First-principles data

DFT (r2SCAN) predicts that tetragonal GaAlMn2LaSi in P4mm (remark: doubtful: it relaxed to a cell whose proportions differ from the given one's by over 8%) has a lowest ω_opt(Γ) (< 0 if imaginary) of -83.50 1/cm.

EAM (force field) predicts that tetragonal Cu2PtPd5 in I4/mmm has a transverse elastic wave velocity in the polycrystal of 2.130 km/s and a θ_D^el of 296.2 K.

r2SCAN+SOC gives Ag3ZnIn2 in P4/mmm a volume of 18.8 Å^3/atom.

hybrid DFT (HSE06) gives CuGePTe in R3m a lowest ω_opt(Γ) (< 0 if imaginary) of 52.59 1/cm.

hybrid DFT (HSE06) gives tetragonal In3B2As5 in I-4m2 (remark: doubtful) a calculated band gap of 0.40 eV.

DFT (r2SCAN) predicts that trigonal Al2PdPt3Y2 in P3m1 has a N(E) within ~0.2 eV of E_F of 0.517 states/eV per atom.

DFT-LDA gives Sn2As2Te5 in P-3m1 (+1% biaxial strain in the (0001) plane) (remark: without LO-TO splitting) a highest phonon wavenumber at q = 0 (without LO–TO splitting) of 178 1/cm.

DFT (r2SCAN) gives triclinic GaAlBaO4 in P1 a volume of 15.4 Å^3/atom.

SevenNet-0 (machine-learned potential) gives HfGeO4 in I-4m2 a volume of 12.7 Å^3/atom. When HfGeO4 (I41/a) is measured, the volume is 10.34 Å³/atom (diffraction).

DFT (r2SCAN) predicts that trigonal PNO in P3_2 (remark: without LO-TO splitting) has a highest phonon wavenumber at q = 0 (without LO–TO splitting) of 1340 1/cm.

hybrid DFT (HSE06) predicts that cubic Cu2ScMg in Fm-3m has a bulk modulus B of 79 GPa.

hybrid DFT (HSE06) predicts that Pb2CdS2Se in Cm has a calculated E_g^dir of 1.653 eV.

DFT (r2SCAN) predicts that TiBiS2 in P-6m2 (on the lattice of TiBiSe2) has a calculated band gap of 0.00 eV.

HSE12s predicts that monoclinic Pb2VBr6 in C2/m has a maximum local spin moment of 2.736 μ_B.

SCAN0 predicts that rhombohedral HgSnS2 in R-3m has a calculated E_g^dir of 1.953 eV.

rev-vdW-DF2 gives orthorhombic Fe2LaSbAs in Cmcm a calculated band gap of 0.00 eV.